Calculated properties

According to PBEsol, PdGeTe in F-43m has a lattice constant a of 6.359 Å, a density of 7.922 g/cm³ and a mean distance to the nearest neighbour of 2.753 Å.

According to PET-OMAD-S (machine-learned potential), Sc1 W4 Zr1 in F-43m, cubic (-2.25% equibiaxial strain in (111)) (remark: without LO-TO splitting) has a highest zone-center phonon frequency of 279 cm-1.

Experimentally, unstrained GaN (P63mc) has a volume of 11.52 Å³/atom (diffraction). At the r2SCAN+D4 level, rock-salt gallium mononitride (+3% equibiaxial strain in (110)) shows a volume of 9.8 Å³/atom.

At the r2SCAN level, Al2 S1 Se1 Te1 in Cc, monoclinic shows a volume of 27.0 Å³/atom.

At the MACE-MPA-0 (machine-learned potential) level, Ag2 Nb3 in I4/mmm, tetragonal shows a bulk modulus of 127 GPa.

At the PET-MAD-S 1.6+D3(BJ) (machine-learned potential) level, H4 Li3 Na1 Se4 in C2, monoclinic shows a shear modulus (Hill average) of 7.37 GPa, a Young's modulus (Hill average) of 19.42 GPa, a highest zone-centre vibration of the computed cell of 2371 cm⁻¹, a Poisson's ratio (Hill average) of 0.318, a longitudinal speed of sound in a polycrystal of 3.213 km/s and a transverse speed of sound in a polycrystal of 1.659 km/s.

At the r2SCAN level, Cd3 Mg2 S3 Se2 in R3m, rhombohedral (+3% equibiaxial strain in (0001)) (remark: without LO-TO splitting) shows a highest zone-center phonon frequency of 356 cm-1.

Experiment gives unstrained ZnSnP2 (I-42d) a band gap of 1.45 eV (298 K). At the HSE06 level, ZnSnP2 (zinc tin diphosphide) in P-4m2, tetragonal (+1.6% equibiaxial strain in (001)) shows a computed band gap of 1.23 eV.